PET-MAD-S 1.6 (machine-learned potential) predicts that InSb (P4/mmm) (at 0.5 GPa) has a volume of 28.3 Å3/atom. When InSb (F-43m) at ambient pressure is measured, the volume is 33.98 Å³/atom (diffraction). r2SCAN+D3(BJ) gives Ga2SeTe (P3m1) (-1.6% (0001) biaxial strain) a volume of 26.7 Å3/atom.